DFT results

| Compound | Symmetry | Case | Method | Remark | Result | experiment |
|---|---|---|---|---|---|---|
| scandium hafnium platinum silicide ScHfPt4Si2 | Amm2 | - | r2SCAN | - | a 6.910 Å; lattice constant b 3.791 Å; cell parameter along the c axis 9.697 Å; ρ 13.86 g cm⁻³; mean nearest-neighbour (NN) spacing 2.500 Å | - |
| wurtzite-stannite CZTS | - | - | HSE06 | - | a 7.652 Å; lattice constant b 6.668 Å; cell parameter along the c axis 6.334 Å; ρ 4.515 g cm⁻³; mean nearest-neighbour (NN) spacing 2.338 Å | Cu2ZnSnS4 (I-4): density 4.404 g/cm³ (single crystal) |
| C22H18O2 | P-1 | external pressure of 4 GPa | rVV10 | - | a 7.776 Å; lattice constant b 9.003 Å; cell parameter along the c axis 9.661 Å; ρ 1.627 g cm⁻³; mean nearest-neighbour (NN) spacing 1.144 Å; min. C–1NN distance 1.080 Å | C22H18O2 (P-1): a = 8.128, b = 9.465, c = 10.758 Å (single crystal, 100 K, single-crystal X-ray diffraction, on the paper's own axes) |
| tin titanium selenide SnTiSe4 | P-42c | external pressure of 1.5 GPa | r2SCAN | - | a 5.638 Å; cell parameter along the c axis 10.61 Å; ρ 4.751 g cm⁻³; mean nearest-neighbour (NN) spacing 2.418 Å; min. Se–1NN distance 2.394 Å; longest Se bond length in the first coordination shell 2.540 Å | - |
| Co5PdAl6 intermetallic | Cmmm | under uniaxial strain of +1.5% in the [010] direction | PBEsol | - | a 4.059 Å; lattice constant b 12.31 Å; cell parameter along the c axis 5.682 Å; ρ 6.589 g cm⁻³; mean nearest-neighbour (NN) spacing 2.452 Å; min. Al–1NN distance 2.437 Å | - |
| Y3ScO6 | R-3 | +1.5% uniaxial strain along [0001] | HSE06 | - | a 9.376 Å; cell parameter along the c axis 11.12 Å; ρ 4.797 g cm⁻³; mean nearest-neighbour (NN) spacing 2.157 Å; min. O–1NN distance 2.109 Å; longest O bond length in the first coordination shell 2.347 Å | - |
| C6H3F3 | C2/c | - | r2SCAN+D3(BJ) | - | a 7.861 Å; lattice constant b 10.86 Å; cell parameter along the c axis 6.866 Å; ρ 1.756 g cm⁻³; mean nearest-neighbour (NN) spacing 1.216 Å; conventional unit-cell parameter β 121.5 degrees | a = 7.424, b = 11.59, c = 7.047 Å (single crystal, 233 K, single-crystal X-ray diffraction, on the paper's own axes) |
| cadmium mercury zinc selenide Cd2HgZnSe4 | Amm2 | - | HSE06 | - | a 4.268 Å; lattice constant b 8.547 Å; cell parameter along the c axis 12.11 Å; ρ 6.067 g cm⁻³; mean nearest-neighbour (NN) spacing 2.571 Å | - |
| Ge2BiO3 | C2/m | - | r2SCAN+rVV10 | - | a 10.26 Å; lattice constant b 8.168 Å; cell parameter along the c axis 5.493 Å; ρ 6.622 g cm⁻³; mean nearest-neighbour (NN) spacing 1.960 Å; conventional unit-cell parameter β 118.8 degrees | - |
| AsS2 | C2/m | - | HSE06+D3 | - | a 14.45 Å; lattice constant b 3.667 Å; cell parameter along the c axis 11.70 Å; ρ 3.484 g cm⁻³; mean nearest-neighbour (NN) spacing 2.165 Å; conventional unit-cell parameter β 121.2 degrees | - |
| NbMoCo6 intermetallic | P-6m2 | - | r2SCAN | - | a 5.085 Å; cell parameter along the c axis 4.075 Å; ρ 9.874 g cm⁻³; mean nearest-neighbour (NN) spacing 2.458 Å | - |
| TiNbAu8 intermetallic | P4/m | - | PBEsol | - | a 6.409 Å; cell parameter along the c axis 4.075 Å; ρ 17.03 g cm⁻³; mean nearest-neighbour (NN) spacing 2.821 Å | - |
| mercury manganese fluoride HgMnF6 | C2/m | - | r2SCAN+rVV10 | - | a 5.538 Å; lattice constant b 7.532 Å; cell parameter along the c axis 4.706 Å; ρ 6.366 g cm⁻³; mean nearest-neighbour (NN) spacing 1.864 Å; conventional unit-cell parameter β 100.9 degrees | - |
| ZrNbZn6 | Amm2 | - | r2SCAN | - | a 7.872 Å; lattice constant b 5.635 Å; cell parameter along the c axis 16.88 Å; ρ 7.670 g cm⁻³; mean nearest-neighbour (NN) spacing 2.759 Å | - |
| cesium rubidium thallium iodide Cs2RbTl3I6 | C2/m | -2.4% (001) biaxial strain | HSE06 | - | a 8.851 Å; lattice constant b 15.32 Å; cell parameter along the c axis 9.282 Å; ρ 4.803 g cm⁻³; mean nearest-neighbour (NN) spacing 3.608 Å; min. Cs–1NN distance 3.812 Å | - |
| tungsten aluminum oxide WAlO4 | Immm | external pressure of 5 GPa | r2SCAN | doubtful: the cells may differ in a second way, such as a distortion that only some of them made, so their differences needn't come from the stated change | a 6.326 Å; lattice constant b 6.524 Å; cell parameter along the c axis 11.59 Å; mean nearest-neighbour (NN) spacing 1.892 Å; min. W–1NN distance 1.861 Å; longest W bond length in the first coordination shell 1.993 Å | - |